Ca3Ag3As2Sb (space group P-62m), (10-10) surface, 6.2 Å film; r²SCAN+rVV10; surface energy: 1.16 J/m2
Zn6CdTe7 (space group #160), neutral vacant Te site (Vac(Te)) (site 5 of 7), 42-atom cell; HSE06; mean outward shift of the defect site's first shell of neighbours: -0.042 Å; largest shift of a host atom: 1.181 Å
(010)-oriented Al5WTi6 surface (space group #65), 18.5 Å film; r²SCAN; mean distance to the nearest neighbour: 2.750 Å; distance between the film's outermost nuclei: 16.61 Å; shortest distance between two atoms: 2.686 Å
Pd2AgZn (space group Fm-3m), Fe substituting for Pd, 1 in 16; r²SCAN; lattice constant a: 6.218 Å; mean distance from the doped site to its 8 nearest neighbours: 2.709 Å; change in volume per atom: -0.035 %
Zr4Co7Ge6 (space group Im-3m), Pb substituting for Ge, 1 in 12; r²SCAN+rVV10; substitution energy: 2.21 eV
Ga3Pd4Ca2Sb (space group #115), neutral vacant Ca site (Vac(Ca)), 30-atom cell; HSE06; density of states within about 0.4 eV of the Fermi level: 0.353 states/eV per atom
Ti4SiC2Sb (space group #187), neutral Ti antisite on the Sb site (Ti(Sb)), 32-atom cell, from the pure elements; PBEsol; formation energy: 0.44 eV
Pt5NiP (space group P4/mmm), Fe substituting for Ni, 1 in 4; PBEsol (remark: doubtful); lattice constant a: 3.858 Å; lattice constant c: 6.845 Å; mean distance from the doped site to its 12 nearest neighbours: 2.750 Å; change in volume per atom: 0.504 %
Co (space group Fm-3m); PBEsol; volume: 10.4 Å³/atom [experimental value: volume = 11.13 Å³/atom (diffraction)]
(001)-oriented Ir2ZrSi surface (space group #63), 10.3 Å film; PET-MAD-S 1.6 (machine-learned potential); surface energy: 2.98 J/m2
AgPd3La2Ge4 (space group #21), substitutional Si on the Ge site (Si(Ge)) (site 1 of 3), 1 in 12; MACE-MPA-0 (machine-learned potential); substitution energy: -0.13 eV
(100)-oriented GaIn3As2Sb2 surface (space group #12), 20.1 Å film; r²SCAN (remark: doubtful: it includes the strain energy of another functional's geometry); surface energy: 0.62 J/m2
Ge5Si4C (space group #44), neutral Si antisite on the Ge site (Si(Ge)) (site 2 of 5), 50-atom cell; r²SCAN; mean outward shift of the defect site's first shell of neighbours: -0.040 Å; largest shift of a host atom: 0.040 Å
Mg4Ca3 (space group #139); PBEsol; formation energy: -0.05 eV/atom
Ni3MnMg2 (space group #194); PBEsol; bulk modulus: 125 GPa
Rh4Mo (space group #87); rev-vdW-DF2; density of states within about 0.2 eV of the Fermi level: 1.154 states/eV per atom
Zn2Fr2Te3 (space group #12); PET-MAD-S 1.6 (machine-learned potential); volume: 39.7 Å³/atom
HfSb2 (hafnium diantimonide) (space group #58), (010) slab, 3.7 Å film; HISS; work function: 4.06 eV
Sr7In3O2 (space group P2/m), neutral Sr vacancy (site 4 of 4), 24-atom cell, from the pure elements; r²SCAN; formation energy: 1.32 eV
(10-10)-oriented Fe3RuTa2 surface (space group #194), 8.2 Å film; PBEsol; magnetic moment: 0.60 μB/atom
MoW2NbS8 (space group #25), neutral vacant S site (Vac(S)) (site 3 of 4), 24-atom cell, from the pure elements; r²SCAN+D3(BJ); formation energy: 2.96 eV
MgCuInTe3 (space group Cm), (010) surface, 6.6 Å film; HSE03; calculated smallest direct gap: 1.514 eV
PdPtLa2P2 (space group #187); HSE06; density of states within about 0.4 eV of the Fermi level: 0.244 states/eV per atom
(11-20)-oriented BiIn2Ni2 surface (space group #156), 8.8 Å film; PBEsol; mean distance to the nearest neighbour: 2.579 Å; distance between the film's outermost nuclei: 8.445 Å; shortest distance between two atoms: 2.494 Å
CuAsSe2, film, in (100) orientation,, about 8 Å thick (on the ordered crystal's own axes); HISS; calculated band gap: 1.05 eV
TiZrS2Se2 (space group #10), isolated sheet, 1 layer; LDA; formation energy: -1.40 eV/atom
(11-20)-oriented Al3GaPSb3 surface (space group #160), 6.4 Å film; HSE06 (remark: doubtful: it includes the strain energy of another functional's geometry); surface energy: 0.62 J/m2
(100)-oriented Al2Fe3 surface (space group #43), 6.4 Å film; CHGNet 0.3.0 (machine-learned potential) (remark: doubtful: the cells may differ in a second way, such as a distortion that only some of them made, so their differences needn't come from the stated change); surface energy: 1.19 J/m2
Ge2SnTe4 (space group #2), substitutional Bi on the Ge site (Bi(Ge)), 1 in 10; HSEsol; density of states within about 0.4 eV of the Fermi level: 0.322 states/eV per atom
Ni2Pt2CoSi4 (space group #156); vdW-DF2 (remark: doubtful: it includes the strain energy of another functional's geometry); formation energy: -0.05 eV/atom
Cu9Ti (space group #12); LDA; density of states within about 0.4 eV of the Fermi level: 0.425 states/eV per atom
SO3 (sulfur trioxide) (space group #14), substitutional Fe on the S site (Fe(S)), 1 in 8; r²SCAN; net spin moment of the cell: 2 μB; largest spin moment on one atom: 1.160 μB